Computed values

[DFT-PBEsol] SrGa2H2 (P-3m1): density of states within about 0.4 eV of the Fermi level = 0.052 states/eV per atom
[DFT-r2SCAN] Hf4CN2 (I4/mmm): density of states within about 0.4 eV of the Fermi level = 0.406 states/eV per atom
[DFT-PBE] CrMo2Ta3N6 (P3m1), oxygen substitutional on nitrogen (ON) (site 6 of 6), 5.56% O: density of states within about 0.4 eV of the Fermi level = 0.465 states/eV per atom
[DFT-PBEsol] monoclinic BaBiO3 (C2/m), Pb substituting for Bi (site 1 of 2), 12.5% Pb: density of states within about 0.4 eV of the Fermi level = 0.122 states/eV per atom
[GFN1-xTB (tight binding)] Ti3TaSe8 (P-3m1) (remark: doubtful: it relaxed to a cell whose proportions differ from the given one's by over 8%): density of states within about 0.4 eV of the Fermi level = 0.874 states/eV per atom
[DFT-PBEsol] TaZrSi4 (F222): density of states within about 0.4 eV of the Fermi level = 0.241 states/eV per atom
[DFT-PBEsol] NiMnCoFe (P4mm): density of states within about 0.4 eV of the Fermi level = 0.878 states/eV per atom, spin polarisation near the Fermi level = -42.12 %, largest spin moment on one atom = 3.209 μB
[DFT-PBEsol] GaAg3 (Pm-3m), aluminum substitutional on gallium (AlGa), 1 in 8 (remark: doubtful): density of states within about 0.4 eV of the Fermi level = 0.343 states/eV per atom
[DFT-PBEsol] Pd3PtGe2Si2 (Pm): density of states within about 0.4 eV of the Fermi level = 0.259 states/eV per atom
[rev-vdW-DF2] NiAs-type NiTe (P63/mmc), cobalt substitutional on nickel (CoNi), under +0.5% of biaxial strain in the (0001) plane, 1 in 16: density of states within about 0.4 eV of the Fermi level = 0.637 states/eV per atom
[DFT-r2SCAN] Zr6CN5 (P-3m1), neutral C interstitial, 36-atom cell: density of states within about 0.4 eV of the Fermi level = 0.275 states/eV per atom
[PW91] fluorite-type CoSi2 (Fm-3m): density of states within about 0.4 eV of the Fermi level = 0.367 states/eV per atom
[SCAN] Pt2SnSe6 (P-3m1), antimony substitutional on selenium (SbSe) (site 2 of 3), 16.7% Sb: density of states within about 0.4 eV of the Fermi level = 0.229 states/eV per atom
[DFT (LDA)] In2Sc6CN (Fm-3m): density of states within about 0.4 eV of the Fermi level = 0.323 states/eV per atom, energy of mixing from Sc3InN and Sc3InC in the Pm-3m structure = -9.450 meV/atom
[DFT-PBE] Hf2Nb2C2PN (I4/mmm): density of states within about 0.4 eV of the Fermi level = 0.398 states/eV per atom
[DFT-PBE] NbNiAl2 (I-4m2): density of states within about 0.4 eV of the Fermi level = 0.827 states/eV per atom
[DFT-PBE] SnP3 (R-3m), neutral phosphorus vacancy (VP), 32-atom cell: density of states within about 0.4 eV of the Fermi level = 0.247 states/eV per atom
[DFT-PBE] TiMoN2 (P3m1) (remark: doubtful: the average over energy may be far from the value at the Fermi level itself, and can even change the other way): density of states within about 0.4 eV of the Fermi level = 0.490 states/eV per atom
[RPBE] ZrHf3N4 (I4/mmm): density of states within about 0.4 eV of the Fermi level = 0.318 states/eV per atom
[DFT-PBE] MgScB4 (Pmmm), neutral B interstitial, 24-atom cell: density of states within about 0.4 eV of the Fermi level = 0.197 states/eV per atom
[DFT-PBE] CoNiSi4 (R-3m), Mn substituting for Ni, 1 in 4: density of states within about 0.4 eV of the Fermi level = 0.342 states/eV per atom
[DFT-PBEsol] briartite (FeCu2GeS4): density of states within about 0.4 eV of the Fermi level = 0.354 states/eV per atom, spin polarisation near the Fermi level = -46.94 %, largest spin moment on one atom = 2.900 μB; vs experiment: ordered moment = 3.5 μB (for Fe, give or take 0.3, at 4.2 K, by neutron diffraction, on a powder)
[LAK] Ti3ZrSi8 (Amm2): density of states within about 0.4 eV of the Fermi level = 0.257 states/eV per atom
[DFT-PBE] Pd5CdSe (P4/mmm), Pt substituting for Pd (11-fold site), 20% Pt: density of states within about 0.4 eV of the Fermi level = 0.375 states/eV per atom